Calculated properties

| Crystal | Space group | System | Method | Remark | Result | measured |
|---|---|---|---|---|---|---|
| layered α-LiAlO₂ | - | - | r2SCAN | - | volume 8.0 Å³ per atom | LiAlO2 (P41212): volume 10.43 Å³/atom (345 K, diffraction) |
| Pr₂ScSi₂ | P4/mbm, no. 127 | (100)-oriented surface | r2SCAN | - | surface energy 1.23 J/m² | - |
| MgSnAsP | I212121 | (101) surface | r²SCAN+rVV10 | - | surface energy 0.90 J/m² | - |
| ZnNi2O3(O2) | C2/m | - | r2SCAN | the magnetic order is undecided | largest atomic moment 1.18 μB; magnetisation 0.27 T; size of the spin polarisation at Fermi level 100 %; lead of parallel spins over the best other order 4 meV per magnetic atom | - |